Simulation summary

| formula | symmetry | system | experiment | theory | result |
|---|---|---|---|---|---|
| defect chalcopyrite CdGa2Se4 | - | - | volume = 25.28 Å³/atom (diffraction) | optB86b-vdW | mean atomic volume 25.8 Å³ per atom |
| Tl2CuRhCl6 | I4/m | - | - | DFT-r2SCAN | D_calc 5.68 g/cc; E_hull (compound itself excluded from the hull) 2 meV atom⁻¹; cohesive energy E_c 3.08 eV atom⁻¹ |
| Cl–Si(O)–Si–Br dimer configuration at strain ε = −0.45% | - | - | - | DFT-PBE | destabilization energy from strain and crowding 1.06 eV per dimer; ionisation energy 5.56 eV |
| LiIn(IO3)4 | P-1, No. 2 | - | band gap = 4.27 eV (optical diffuse reflectance) | HSE06+D3 | calculated energy band gap 4.80 eV |
| Rb2ZnSnTe4 | I-42m, No. 121 | - | - | DFT-HSE06 | calculated direct gap E_g^dir 1.81 eV |
| BaCd2P2 | P-3m1 | (10-11) surface | - | r2SCAN+rVV10 | surface energy per unit area 0.57 J/m2 |
| hcp Tc | P63/mmc | (10-11) surface | Tc (P63/mmc): work function = 4.88 eV (polycrystal) | DFT-PBE | E_vac − E_F 4.69 eV |
| NbPtAu | P4/nmm, No. 129 | - | - | DFT-r2SCAN | calculated energy band gap 0.00 eV |